Simulation summary

Compound & Symmetry & System & measured & Theory & Calculated band gap E$_g$ [eV] \\
\hline
Ge$_2$Si & I$\bar{4}$m2 & under biaxial strain of -1% in the (110) plane & - & PBE0@PBE & 1.45 \\
TaNb$_2$W$_3$ & P2/m & - & - & r2SCAN & 0.00 \\
Cd4Pd3AuPb4 & C222 & - & - & PBEsol & 0.00 \\
ordered W$_{0.5}$Mo$_{0.5}$S$_2$ & P$\bar{6}$m2 & P = 3 GPa & W0.5Mo0.5S2 (alloy, P63/mmc) at ambient pressure: band gap 1.4 eV (photoluminescence at ambient conditions) & PBE & 0.61 \\
AgAuCuBi & P3m1 & at the lattice parameters of AgAuCuSn & - & PBEsol & 0.00 \\
hexagonal YH$_3$O$_3$ & - & - & - & PBE & 3.78 \\
Sr$_3$Ti$_2$RuO$_9$ & P4/mmm & - & - & r2SCAN & 0.00 \\
ordered K$_{0.5}$Li$_{0.5}$Te & P6$_3$/mmc & - & - & LDA & 0.00 \\